Compound & Space group & Case & Method & Mean atomic volume [Å3/atom] & observed \\
\hline
InGaTe2 & P-6m2 & - & LDA & 31.0 & - \\
In$_{2}$NP & #160 & -1% equibiaxial strain in (0001) & PET-OMAD-S (machine-learned potential) & 19.9 & - \\
Cd3HgTe4 & P-43m & +2% biaxial strain in the (001) plane & BLYP & 39.5 & - \\
α-cristobalite SiO$_{2}$ & - & - & GGA-PBEsol & 13.3 & volume = 14.27 Å³/atom (296 K, diffraction) \\